Simulation summary

chalcopyrite AgInS2(110) surface [I-42d], 6.3-Å-thick slab | HSE06@PBE | calculated minimum direct band gap 2.564 eV [measured: bulk AgInS2 (chalcopyrite, I-42d): band gap 1.87 eV (direct)]
In2GaPAs2(100) surface [Imm2], 4.2-Å-thick slab | PBE | electron affinity χ 3.61 eV
α-GeTe(11-20) surface, 6.3-Å-thick slab | LAK (remark: doubtful: it includes the strain energy of another functional's geometry) | surface energy per unit area 0.31 J/m2
TiAgAl2 [P4/mmm] | EAM (force field) (remark: doubtful: it relaxed to a cell whose proportions differ from the given one's by over 8%) | lowest zone-centre optic mode frequency (negative when imaginary) 75.82 cm⁻¹
SrZrO3 [Imma], Hf_{Zr}, substituted fraction x = 1/6 | HSE06@PBE | calculated maximum gap around the Fermi energy 5.484 eV | calculated occupied-unoccupied gap 5.484 eV
NbW3S4Se4, free-standing 2D crystal | r2SCAN | length of lattice vector a 6.611 Å | lattice parameter b 11.42 Å | average nearest-neighbor distance 2.454 Å | thickness d from the bottommost to the topmost atom 3.428 Å | average distance from S to its 3 nearest neighbors 2.417 Å
Ag2S(010) surface [Cmcm], 6.9-Å-thick slab | PBE | calculated energy gap 1.82 eV [measured: bulk Ag2S (P21/c): band gap 1.1 eV (approximate value)]
rock-salt YN [Fm-3m] | PET-MAD-S 1.6 (machine-learned potential) | volume per atom 14.8 A^3/atom [measured: volume 14.65 Å³/atom (diffraction)]
Zn2Sn2AsP3 [C2] | r2SCAN | formation energy -0.27 eV/atom
zinc blende Si0.5Ge0.5 | HSE06 | calculated energy gap 1.10 eV [measured: Si0.5Ge0.5 (alloy, amorphous): optical gap 1.43 eV (film, hydrogenated a-Si,Ge:H, about 50 at.% Ge, magnetron sputtered, Tauc plot)]
Be6Te5S [Cm] | PBEsol (remark: doubtful) | average electron effective mass 0.34 m_e
AgCuAl2(010) surface [Cm], 8.9-Å-thick slab | PBE+D3(BJ) (remark: doubtful) | density of states within about 0.2 eV of the Fermi energy 0.299 states/eV per atom
Sc2AlGaSiO8 [Cm] | PBEsol | formation energy -2.85 eV/atom
Sc2Ge2S5, Br_{S} (next to 3 Sc) in a sheet, substituted fraction x = 1/20 | PBE (remark: doubtful: the moment doesn't fit the electron count, so bands are partly filled on this k-mesh) | cell spin magnetic moment 0.554 Bohr magnetons | maximum local spin moment 0.086 Bohr magnetons
TiTaCN [R3m], O substituting for N, 25% O | LDA | density of states within about 0.4 eV of the Fermi energy 0.317 states/eV per atom
HfZrTiN3 [P3m1], neutral V_{N} (next to 3 Ti and 3 Zr), relative to the pure elements, supercell of 24 atoms | PET-OMAD-S (machine-learned potential) | energy of formation 2.97 eV
Ga5AlAs6 [C222], neutral As vacancy (next to 4 Ga), 24-atom cell, from the pure elements | PBE+D4 (remark: doubtful: it includes the strain energy of another functional's geometry) | energy of formation 3.29 eV
NbP(110) surface [I41md], 10.6-Å-thick slab | PBE | WF 3.86 eV
3R-WS2 [R3m], W-site vanadium, x_V = 14.3% | GFN1-xTB (tight binding) | calculated maximum gap around the Fermi energy 0.852 eV | calculated occupied-unoccupied gap 0.000 eV [measured: undoped WS2 (3R, R3m): optical gap 2.07 eV]
YNi2B2C(100) surface [I4/mmm], 5.3-Å-thick slab | PBEsol | WF 4.15 eV
SnHfGe2 [R3m], Ga_{Hf}, substituted fraction x = 1/7 | PBE | density of states within about 0.4 eV of the Fermi energy 0.345 states/eV per atom
CSi3(11-20) surface [R3m], 5.0-Å-thick slab | PBEsol | WF 5.09 eV
Ga5PAs2Sb2(11-20) surface [R3m], 8.2-Å-thick slab | HSE03 | calculated minimum direct band gap 1.709 eV
ordered Hf0.5Zr0.5S2 [C2/m], free-standing 2D crystal, 1-layer | LDA | electron affinity χ 5.55 eV